First-principles data

SevenNet-l3i5 (machine-learned potential) predicts that intermetallic TiCo3Pd5 in Imm2, No. 44 (remark: without LO-TO splitting) has a highest phonon wavenumber at q = 0 (without LO–TO splitting) of 244 cm^-1.

DFT (LDA) gives TlSrO6Br in P312, No. 149 a CBM effective mass of 0.48 m0.

EAM (force field) predicts that Fe4CoNi3 in P4/mmm has a lowest q = 0 optical phonon frequency ν_opt (minus sign if imaginary) of 77.62 cm^-1.

DFT-PBEsol predicts that CaTiN2 (calcium titanium nitride) in I41/amd, No. 141 has a near-Fermi-level density of states (DOS, window half-width ≈ 0.2 eV) of 0.048 states/eV per atom.

DFT-PBEsol predicts that intermetallic Mn3FePd4 in P2/m, No. 10 (-0.5% (001) biaxial strain) has a magnetic moment per atom of 2.02 μB/atom.

DFT (LDA) predicts that Ba2RuCdN (barium ruthenium cadmium nitride) in P4/mmm, No. 123 (with the lattice vectors of Ba2RuZnN) has a near-Fermi-level density of states (DOS, window half-width ≈ 0.2 eV) of 0.526 states/eV per atom.

DFT-r2SCAN gives YbLaSe2S in Cmc21, No. 36 (uniaxially strained by +1.5% along [010]) a CBM effective mass of 0.56 m0.

MACE-MPA-0+D3(BJ) (machine-learned potential) predicts that C2H2N2S in Pnma, No. 62 has a V/N of 13.0 Å3/atom.

r2SCAN+rVV10 predicts that Pt2TaTe6 (platinum tantalum telluride) in C2/m, No. 12 has a near-Fermi-level density of states (DOS, window half-width ≈ 0.2 eV) of 0.539 states/eV per atom.

DFT-r2SCAN predicts that intermetallic CrCo2 in Cmcm, No. 63 (-2% (001) biaxial strain) has a near-Fermi-level density of states (DOS, window half-width ≈ 0.2 eV) of 1.046 states/eV per atom, an energy relative to the unstrained structure of 16.65 meV atom⁻¹ and an average in-plane stress (tensile positive) of -13.63 GPa.

DFT-HSE06 predicts that La3Cu2O7 in I4/mmm has a computed energy gap of 0.00 eV.

DFT-r2SCAN predicts that ordered Cd0.2Mg0.8O in I4/mmm, No. 139 has a CBM effective mass of 0.37 m0.

DFT-r2SCAN predicts that A15 V3Au in Pm-3n (+1.5% biaxial strain in the (111) plane, other dimensions held) has a computed energy gap of 0.00 eV. In the lab, unstrained V3Au (A15, Pm-3n) shows a band gap of 0 eV (a metal, no gap).

PBEsol+SOC gives intermetallic MnCr6Al6 in Immm, No. 71 (remark: doubtful) a magnetic moment per atom of 0.30 μB/atom.

EAM (force field) gives intermetallic MgZrPd2 in Fm-3m, No. 225 a polycrystalline longitudinal sound velocity of 4.894 km/s, a transverse sound velocity v_t of the polycrystalline aggregate of 2.128 km/s and a θ_D from elastic constants of 271.8 K.

SevenNet-0 (machine-learned potential) predicts that Mn3Pt in Pm-3n (remark: not the ground state) has a V/N of 14.4 Å3/atom. Experimentally, Mn3Pt (Pm-3m) has a volume of 14.08 Å³/atom (diffraction).

DFT-PBEsol gives La6InGa in P-6m2 (at 3 GPa) a near-Fermi-level density of states (DOS, window half-width ≈ 0.2 eV) of 1.163 states/eV per atom.

PET-OMat-S (machine-learned potential) predicts that CsRbAg2Br6 (cesium rubidium silver bromide) in P4/mmm, No. 123 (P4/mmm-ordered, unlike-pair fraction 33%) (remark: doubtful: the cells may differ in a second way, such as a distortion that only some of them made, so their differences needn't come from the stated change) has a V/N of 32.7 Å3/atom.

DFT-r2SCAN predicts that Ru12AlSi3 (ruthenium aluminum silicide) in P4/mmm, No. 123 (with the lattice vectors of Ni12AlSi3) has a near-Fermi-level density of states (DOS, window half-width ≈ 0.4 eV) of 1.012 states/eV per atom.

GAM predicts that Fe14AlPb in Cmmm has a computed energy gap of 0.00 eV.

SOGGA gives CuAl2-type Ta2Ni in I4/mcm a computed energy gap of 0.00 eV. When it is measured, the band gap is 0 eV (C16, a metal, no gap).

DFT (LDA) gives NbSe2 (niobium(IV) selenide) in P63mc, No. 186 (remark: doubtful: it includes the strain energy of another functional's geometry) a formation enthalpy of -0.89 eV atom⁻¹.

GFN1-xTB (tight binding) predicts that W3NbS3Se5 in P3m1, No. 156 (+1% (0001) biaxial strain) (remark: doubtful: it relaxed to a cell whose proportions differ from the given one's by over 8%) has a near-Fermi-level density of states (DOS, window half-width ≈ 0.4 eV) of 0.358 states/eV per atom, an energy relative to the unstrained structure of 2.177 meV atom⁻¹ and an average in-plane stress (tensile positive) of 1.891 GPa.

DFT-PBEsol gives CoPd4 in I4/mmm (spins 120° spiral) a near-Fermi-level density of states (DOS, window half-width ≈ 0.4 eV) of 1.636 states/eV per atom, a largest single-site spin moment (m_max) of 1.900 Bohr magnetons and an energy relative to the state initialized with parallel spins of 235.8 meV per Co atom.

optPBE-vdW gives Mn3Fe in P63/mmc a near-Fermi-level density of states (DOS, window half-width ≈ 0.2 eV) of 1.266 states/eV per atom.

rev-vdW-DF2 predicts that BSe (boron monoselenide) in R-3m, No. 166 (at p = 3 GPa) has a computed direct gap E_g,dir of 2.808 eV.

DFT-PBEsol gives Cu2NbVO6 in R3 (-1.5% uniaxial strain along [0001]) an energy relative to the unstrained structure of 1.263 meV atom⁻¹ and a uniaxial tensile stress (negative in compression) of -2.109 GPa.

HSE06+D3(BJ) gives C18H12ClN3O3 in P-1, No. 2 (at p = 8 GPa) a computed energy gap of 2.88 eV.

PET-OMat-S (machine-learned potential) predicts that intermetallic Ti2Nb3Co5 in P4/mmm, No. 123 (with the lattice vectors of Ti2Nb3Ru5) has a bulk modulus B of 111 GPa.

MACE-MPA-0 (machine-learned potential) predicts that RuMn2C6N6 in P-31m, No. 162 has a formation enthalpy of 0.06 eV atom⁻¹.

DFT-PBEsol gives NbTi2O6 in P312 a V/N of 10.6 Å3/atom.

PET-OMat-S (machine-learned potential) predicts that Mn2Ni3 in R-3m has an elastic modulus C44 of 90.32 GPa, a Poisson's ratio (Hill) of 0.271, a polycrystalline longitudinal sound velocity of 6.094 km/s, a transverse sound velocity v_t of the polycrystalline aggregate of 3.414 km/s and a θ_D from elastic constants of 512.7 K.